Computed values

rock-salt zirconium nitride by GW (G0W0@PBEsol) -> theoretical band gap 0.0 eV [measured: band gap = 0 eV (a metal, no gap)]
YSrSi2 (No. 38) by PBEsol -> near-Fermi-level density of states (DOS, window half-width ≈ 0.4 eV) 0.584 states/eV per atom, G_VRH 45.40 GPa, E_VRH 110.3 GPa, ω_max(Γ) of the simulation cell 362.8 cm^-1, formation energy referenced to the Cmcm phases of YSi and SrSi 98.49 meV atom⁻¹, Poisson's ratio (Voigt–Reuss–Hill average) 0.215
NbW2VC4 (No. 65) by r²SCAN -> near-Fermi-level density of states (DOS, window half-width ≈ 0.2 eV) 0.469 states/eV per atom
CaF2 (calcium fluoride) (No. 225) by PBEsol (remark: without LO-TO splitting) -> highest Γ-point phonon frequency 320 cm^-1 [measured: highest zone-centre phonon = 320 cm⁻¹ (fluorite, Raman spectroscopy)]
V2CSn MAX phase by PBEsol+DMFT -> largest paramagnetic-state d-shell local moment at long times 0.214 μB, maximum equal-time d-shell moment 1.819 μB, quasi-particle mass in units of the bare band mass 1.257
HfK2Cl2I4 (No. 12), [001] axis strained uniaxially by -2.4% by G0W0+BSE -> E_B of the lowest-lying direct exciton 0.964 eV, lowest bright exciton energy 3.532 eV, refractive index n at 589 nm with electron-hole interaction 1.988
Li3CrMo2O6 (C2/m) by HSE06 (remark: not the ground state; doubtful) -> total magnetic moment per atom 0.1 μB per atom
PbInScI6 (No. 149) by r²SCAN -> hole conductivity effective mass (directional harmonic mean) 1.352 m_e